methylated amorphous SiO2 (a model of SiOCH), with 2.8 Si-CH3 and 1.4 OH per nm², reaction OH* + PhCOOH → C7H5O2* + H2O (PhCOOH = benzoic acid), 1.45 nm² cell, gas at 10 Pa
functional: transition-state theory on HSE06-D3(BJ)//r²SCAN+rVV10
remark: not checked against measurements; one patch of a glass that a learned potential made; the slab may have a lower form
k_B T² d ln k_des/dT for the gaseous product at 250 °C: 0.36 eV
log10 of the desorption rate constant of the gaseous product in s⁻¹ at 250 °C: 11.1

monoclinic HfO2, space group P21/c, with Sc on 6.25% and Nb on 6.25% of cation sites, fully relaxed, single Hf28Sc2Nb2O64 SQS
functional: r²SCAN+rVV10
mean Born dynamical charge of Sc: 3.98 e
mean Born dynamical charge of Hf: 5.17 e
mean Born dynamical charge of Nb: 6.18 e
mean Born dynamical charge of O: -2.58 e

the reaction SiCl3N(C(CH3)(NCH3))(CH3)* → SiCl2N(C(CH3)(NCH3))(CH3)* + Cl* on Si-terminated NiSi2(111)
functional: harmonic transition-state theory on optB88-vdW//rev-vdW-DF2
remark: the same calculation in rev-vdW-DF2 missed its lab check on barriers; a lower, chelated state may have been missed; the saddle is mainly another motion than the bond's breaking
log10 of the forward rate constant in s⁻¹ at 200 °C: 9.3
log10 of the forward rate constant in s⁻¹ at 300 °C: 9.8
log10 of the forward rate constant in s⁻¹ at 400 °C: 10.2

amorphous hydrogenated silicon carbide (a-SiC:H) containing 42 at.% hydrogen (Si40C44H60 model), reaction Si-CH3 + HF → Si-F + CH4 of one molecule with one Si-CH3 bond, for cleavage of one typical Si–C bond of length 1.88 Å, Si center bound to 4 C, departing C bound to 3 H and 1 Si, angles at C of 106°, 108° and 120° to the bond
functional: PBE0-D3(BJ) on r²SCAN+rVV10 geometries
remark: barely checked against measurements; the glass is a bond-switching model; probably about 0.2 eV too low, to judge by coupled cluster on molecules
transition-state energy relative to the gas-phase molecule and pristine glass: 1.87 eV
activation energy relative to the molecule's lowest-energy state next to the bond: 2.12 eV

gaseous RuCl3
functional: r²SCAN-D4//PBE0-D3(BJ)
energy of the sextet relative to the quartet: 30.5 kJ/mol
energy of the doublet relative to the quartet: 49.8 kJ/mol

hexagonal lanthanum sesquioxide [P-3m1], C on the O site, energetically preferred configuration in each charge state
functional: r²SCAN
remark: not checked against measurements
(-1/-2) CTL above the VBM: 2.95 eV
pressure dependence of the (-1/-2) level above E_V, d(E_T − E_V)/dP: 20 meV/GPa
pressure coefficient of the (-1/-2) transition level relative to the conduction band, as depth below the CBM: -18 meV/GPa

the reaction SiH2CH3* → CH3* + SiH2* on W(110)
functional: harmonic transition-state theory on rev-vdW-DF2
remark: this method missed its lab check on barriers
log10 of the forward rate constant in s⁻¹ at 200 °C: 1.7
log10 of the forward rate constant in s⁻¹ at 300 °C: 3.6
log10 of the forward rate constant in s⁻¹ at 400 °C: 5.0
lg(k_rev/s⁻¹) at 300 °C, site-normalised, unit coverages: 3.0

iridium monosilicide (IrSi) [Pnma], (201) surface plane, outer planes as cut: IrSi/IrSi/Ir/Si at depths of 0.0/1.0/1.2/1.6 Å, axes: 5.6 × 3.3 × 6.3 Å
functional: r²SCAN+rVV10//rev-vdW-DF2
remark: not checked against measurements
workfunction: 5.04 eV
experimental value: IrSi (Pnma): work function = 5.08 eV (photoemission in UHV)